Calculated properties

GFN1-xTB (tight binding) run on Ti5HfN6 (space group P2/m) finished: atomic volume = 9 Å3/atom
PBE run on antifluorite lithium selenide, +1.5% biaxial strain in the (110) plane, other dimensions held (remark: without LO-TO splitting) finished: top zone-centre optical mode = 329 cm^-1
PBEsol run on berlinite (AlPO4) (space group P3121), -1.6% biaxial strain in the (0001) plane finished: atomic volume = 13 Å3/atom; vs experiment: unstrained AlPO4 (P3121): volume = 12.89 Å³/atom (diffraction)
rev-vdW-DF2 run on AlN (aluminum nitride) (space group P63/mmc), at 2 GPa finished: atomic volume = 14 Å3/atom; vs experiment: AlN (P63mc) at ambient pressure: volume = 10.43 Å³/atom (diffraction)
GFN1-xTB (tight binding) run on SiGeC2 (space group P-6m2), -1.5% biaxial strain in the (10-10) plane (remark: without LO-TO splitting) finished: top zone-centre optical mode = 904 cm^-1
PBE+D3(BJ) run on MgCaCl4 (space group C2/m), C2/m order with 50% unlike pairs finished: atomic volume = 25 Å3/atom
PBE run on η-InCu2, on the lattice of Ni2In finished: mean nearest-neighbor separation = 2.534 angstrom, average first-shell bond length around the Cu site = 2.744 angstrom
PBE run on shandite-type SnInCo3S2, +3% biaxial strain in the (11-20) plane, other dimensions held finished: energy relative to the unstrained structure = 17.96 meV per atom, mean biaxial stress (tension positive) = 5.792 GPa
SevenNet-0+D3(BJ) (machine-learned potential) run on CdMgTe2 (space group R3m) finished: atomic volume = 34 Å3/atom
optB86b-vdW run on B1 lead sulphide finished: atomic volume = 26 Å3/atom; vs experiment: volume = 26.15 Å³/atom (diffraction)
SevenNet-0 (machine-learned potential) run on MoNbN2 (space group Pmm2) finished: G_Hill = 114.4 GPa, modulus of elasticity (Hill average) = 302.5 GPa, Poisson's ratio (Hill) = 0.322, longitudinal sound velocity vl (polycrystalline) = 7.201 km/s, isotropic aggregate VS = 3.688 km/s, θD^el = 558.1 K
r2SCAN+rVV10 run on MnS (space group Cmc21) finished: magnetic moment per atom = 0.0 μB per atom
MACE-MPA-0 (machine-learned potential) run on In2NAs (space group R3m), +2% uniaxial strain along [0001], other dimensions held finished: energy relative to the unstrained structure = 3.611 meV per atom, uniaxial stress (tension positive) = 2.575 GPa
PBE+D3(BJ) run on AgH4AsO4 (space group P2/m) finished: average electron effective mass = 0.66 m₀
SevenNet-0+D3(BJ) (machine-learned potential) run on GaInSSe (space group P-6m2) finished: atomic volume = 26 Å3/atom
PBE+D3(BJ) run on ZnGeN2 (zinc germanium nitride) (space group R3m), on the lattice of ZnSiN2 finished: single-crystal elastic constant C44 = 65.92 GPa